Computed values

At the PBEsol level, a (111) slab of face-centered cubic Ni (16.0 Å film) (remark: doubtful) shows a net magnetic moment of 0.62 μB/atom.
According to PBE, tetragonal LaMn2Si2 [I4/mmm] has a net magnetic moment of 0.72 μB/atom. In the lab, it shows a net moment of 0.688 μB/atom (give or take 0.08, the ferromagnetic component of a canted order, at 3 K, by neutron diffraction, on a powder).
According to PBEsol, cubic ordered Mn3Si0.75Ge0.25 [Pm-3m] (remark: doubtful) has a net magnetic moment of 0.26 μB/atom.
At the LDA level, the (10-10) surface of CrGeTe2 [P-3m1] (7.2 Å film) shows a net magnetic moment of 0.99 μB/atom.
According to revPBE, orthorhombic CaMgTi4O8 [Amm2] has a net magnetic moment of 0.04 μB/atom.
At the PBEsol level, orthorhombic LaCoNi4 [Cmmm] shows a net magnetic moment of 0.42 μB/atom.
According to r²SCAN, orthorhombic Fe3Co4In [Pmmm] has a net magnetic moment of 1.87 μB/atom.
According to vdW-DF-C09, a nanosheet of monoclinic AlVSe2Te2 [Pm] (1 layer) has a net magnetic moment of 0.14 μB/atom.
At the PBE+D2 level, FeAlF5 [Immm] shows a net magnetic moment of 0.57 μB/atom.
According to PBE, tetragonal Fe3C2 [I4/mmm] has a net magnetic moment of 0.85 μB/atom.
According to optB88-vdW, a (11-20) slab of rhombohedral IrNi3 [R-3m] (5.2 Å film) has a net magnetic moment of 0.53 μB/atom.
According to PBEsol, BaLaFe2O6 [Fm-3m] has a net magnetic moment of 0.64 μB/atom.
According to PBE, rhombohedral CoF3 [R-3c] (remark: not the ground state) has a net magnetic moment of 0.70 μB/atom.
At the PBEsol level, a (110) slab of bcc Fe [Im-3m] (11.8 Å film) shows a net magnetic moment of 2.25 μB/atom.
According to PBE+D3(BJ), a nanosheet of monoclinic Hf2VSe6 [C2/m] (2 layers) has a net magnetic moment of 0.13 μB/atom.
At the PBEsol level, cubic EuF2 shows a net magnetic moment of 2.33 μB/atom.